{"formula": "FeK2O3", "sg": "Cmcm", "xc": "r2SCAN+U", "mean atomic volume [Å³/atom]": 15}
{"formula": "Pt3RhHf3", "sg": "R-3", "xc": "DFT-r2SCAN", "calculated E_g [eV]": 0.0}
{"formula": "barringerite (diiron phosphide)", "xc": "DFT-r2SCAN", "net spin moment [μ_B/atom]": 1.0, "experiment": "saturation moment per atom = 0.9567 μB (hexagonal Fe2P type, magnetisation)"}
{"formula": "Co16Mo6Si7", "sg": "Fm-3m", "xc": "DFT-r2SCAN", "remark": "the magnetic order is undecided", "net spin moment [μ_B/atom]": 0.6}
{"formula": "Li2RhO3", "sg": "C2/m", "case": "double counting: following, kelvin: 600", "xc": "PBEsol+DMFT at 600 K, paramagnetic", "charge gap of the paramagnetic DMFT solution [eV]": 0.0, "DMFT mass enhancement": 1.8, "linear specific-heat coefficient γ (DMFT, per f.u.) [mJ/(mol K²)]": 30.6, "largest screened local moment along one axis from paramagnetic DMFT [μ_B]": 0.6, "maximum DMFT instantaneous local moment √⟨m_z²⟩ [μ_B]": 1.40}
{"formula": "Ag2S4O13", "sg": "C2", "xc": "r2SCAN+rVV10", "formation enthalpy [eV atom⁻¹]": -1.1}
{"formula": "Cr5F12", "sg": "C222", "case": "element: Cr", "xc": "r2SCAN+U+V", "average U value from linear response theory with r²SCAN [eV]": 5.45, "average metal–ligand intersite Hubbard V from linear response (r2SCAN) [eV]": 1.08}
{"formula": "GaCdY", "sg": "P63mc", "xc": "DFT-r2SCAN", "modulus of elasticity in shear [GPa]": 52.5, "modulus of elasticity [GPa]": 127}